Lattice constant a: calculated and measured

GaS (R3m). Calculations give 3.588 Å with PBE+D3(BJ) and 3.576 Å with r2SCAN+D3(BJ). Experiment gives 3.601 Å (3-layer polytype, powder, X-ray diffraction).

K3OI (Pm-3m). Calculations give 5.323 Å with HSE06 hybrid DFT, 5.268 Å with GGA-PBEsol and 5.296 Å with r2SCAN meta-GGA. Measurements give 5.283 Å (diffraction).

cubic Laves phase YbFe2 (Fd-3m). Calculations give 7.303 Å with r2SCAN meta-GGA. In the lab it is 7.244 Å (C15 Laves, X-ray diffraction) and 7.239 Å (MgCu2 type (C15)).

LaIrSi (P213). Calculations give 6.413 Å with r2SCAN meta-GGA. Experiment gives 6.377 Å (cubic LaIrSi type, X-ray powder diffraction) and 6.363 Å.

Cs2CuF4 (I4/mmm). Calculations give 4.387 Å with GGA-PBE, 4.268 Å with GGA-PBEsol and 4.321 Å with r2SCAN meta-GGA. Measurements give 4.408 Å (K2NiF4 type).

ScFeGe (P-62m). Calculations give 6.571 Å with DFT-LDA, 6.378 Å with GGA-PBEsol and 6.482 Å with GGA-PBE. Experiment gives 6.547 Å and 6.532 Å (hexagonal Fe2P-type, 2 K, neutron powder diffraction).

2H-PbI2. Calculations give 4.572 Å with rev-vdW-DF2, 4.568 Å with r2SCAN+rVV10, 4.559 Å with PBE+D3(BJ) and 4.582 Å with r2SCAN+D3(BJ). Measurements give 4.54 Å.

YNb6Sn6 (P6/mmm). Calculations give 5.795 Å with GGA-PBE and 5.784 Å with r2SCAN meta-GGA. Experiment gives 5.75 Å (293 K, diffraction).